Computed values

When hafnium tantalum vanadium carbide (Hf2Ta3VC6) (space group P-3m1, no. 164) is calculated with DFT (PBEsol), the volume is 11.0 Å³/atom.
As measured, unstrained PdTe2 (P-3m1) has a volume of 23.90 Å³/atom (113 K, diffraction). We ran r2SCAN meta-GGA on palladium ditelluride (space group P-3m1, no. 164) (+2% uniaxial deformation along [11-20]) and found that its volume is 25.3 Å³/atom.